Simulation summary

formula & space group & system & theory & remark & phonon-limited resistivity at 300 K [μΩ cm] & measured \\
\hline
Heusler SnPd$_{2}$Sc & - & +3% uniaxial deformation along [001] & DFT-r2SCAN & - & 49.3 & unstrained SnPd2Sc (Fm-3m): resistivity 86.38 μΩ cm (polycrystal, 300 K, ac van der Pauw four-probe) \\
ordered Nb$_{0.5}$Ta$_{0.5}$WMo$_{2}$ & P4/mmm, #123 & - & DFT-r2SCAN & - & 5.4 & - \\
VTiWSi$_{6}$ (vanadium titanium tungsten silicide) & P2, #3 & - & DFT-r2SCAN & - & 39.0 & - \\
rutile ruthenium oxide & - & under +3.38% shear between [100] and [001] & DFT-r2SCAN & - & 33.1 & unstrained RuO2 (rutile, P42/mnm): resistivity 35 μΩ cm (300 K) \\
WVN (tungsten vanadium nitride) & P2/m, #10 & - & DFT-PBEsol & - & 48.0 & - \\
ZrHfGeP & R3m, #160 & - & DFT-r2SCAN & doubtful & 137.8 & - \\
MoIrGeSi & P4mm & - & DFT-PBEsol & - & 28.8 & - \\
Heusler GaCu$_{2}$Sc & - & - & DFT-PBEsol & - & 17.5 & - \\
ZrMoN (zirconium molybdenum nitride) & P4/nmm, #129 & +1% strain along [110], no Poisson relaxation & DFT-r2SCAN & - & 20.2 & - \\
CaIrCu intermetallic & Imma, #74 & - & DFT-PBEsol & - & 50.7 & - \\
TaMo2 & Cmcm & - & DFT-PBEsol & - & 5.2 & - \\
Ti$_{3}$In intermetallic & P4/mmm, #123 & - & DFT-r2SCAN & - & 36.2 & - \\